Calculated properties

Crystal	Space group	System	Theory	Result	experiment
Ta3NbSi2 (111) surface	Cmmm	-	DFT (PBEsol)	work function 4.05 eV	-
Cs2NiSiTe4	C2/c	-	r²SCAN+rVV10	magnetic moment 0.00 μB per atom	-
AcBr3	P63/m	-	r²SCAN+rVV10	density 5.82 g/cm³; energy above competing phases -432 meV/atom; cohesive energy 4.46 eV/atom	density 5.85 g/cm³ (298 K)
Cu7GaAl6O14	P63/m	N on O's site	r²SCAN, against HSE06's band edges	defect's deepest level, from the nearer band edge 0.73 eV; defect's acceptor level, above the valence-band top 0.73 eV; defect's classical barrier to capture 7.84 eV; peak energy of the acceptor's emission 2.43 eV	-
magnesium hexafluorostannate (MgSnF6)	R-3	-	r2SCAN meta-GGA	formation energy -3.17 eV per atom	-
TiHg	P4/nmm	spin-paired calculation	r2SCAN meta-GGA	calculated band gap 0.00 eV	-
Zr3FeSb3	Cmc21	-	r2SCAN meta-GGA	largest atomic moment 2.35 μB; magnetisation 0.00 T; size of the spin polarisation at Fermi level 0.00 %; lead of parallel spins over the best other order -32 meV per magnetic atom	-
Ge2SeS	R3m	-	HSE06 hybrid DFT	volume 22.4 Å³ per atom	-
BiZn7O3F13	P21	-	r²SCAN+rVV10	density 5.69 g/cm³; energy above competing phases 37 meV/atom; cohesive energy 3.76 eV/atom	-
poitevinite (CuSO4·H2O)	-	-	HSE06 hybrid DFT	calculated least direct gap 4.24 eV	-
Ir2BeSi	Fm-3m	-	r2SCAN meta-GGA	volume 11.8 Å³ per atom	-
Mn11Sb2O14	R-3m	-	r²SCAN+U	volume 13.3 Å³ per atom	-
LaMgAlSiN4	P31	-	r2SCAN meta-GGA	formation energy -1.41 eV per atom	-
CsScSe2	R3m	-	r2SCAN meta-GGA	bulk modulus 42 GPa	-
Tl3Ba7F23	P-3	-	r2SCAN meta-GGA	calculated least direct gap 3.46 eV	-
D019 YAl3	P63/mmc	(30-31) surface	r2SCAN meta-GGA	surface energy 1.29 J/m²	-
CsNi2Si2	I4/mmm	-	r2SCAN meta-GGA	density 4.57 g/cm³; energy above competing phases 231 meV/atom; cohesive energy 4.02 eV/atom; states at Fermi level 0.50 per eV per atom	-
MnCoNiGe	P21/m	-	r2SCAN meta-GGA	magnetic moment 1.36 μB per atom	MnCoNiGe (alloy, Fm-3m): saturation moment per atom 1.025 μB (5 K, magnetisation isotherm to 50 kOe)
In2V3Cl8	C2/m	-	r²SCAN+rVV10	formation energy -1.51 eV per atom	-
fluorite-type PtGa2	Fm-3m	elements: metals	r2SCAN meta-GGA	energy of the cheapest swap of two unlike atoms 1.85 eV	-
Sc6IrO12	R-3	-	HSE06 hybrid DFT	calculated band gap 2.03 eV	-
YCu2O4	C2/c	-	r²SCAN+U	shear modulus 72 GPa; Young's modulus 191 GPa	-
Rb3Pd9Ge4Si2	Cm	-	r2SCAN meta-GGA	magnetic moment 0.00 μB per atom	-
Ba3SrAg8Si4S16 (001) surface	F222	-	r²SCAN+rVV10	surface energy 0.53 J/m²	-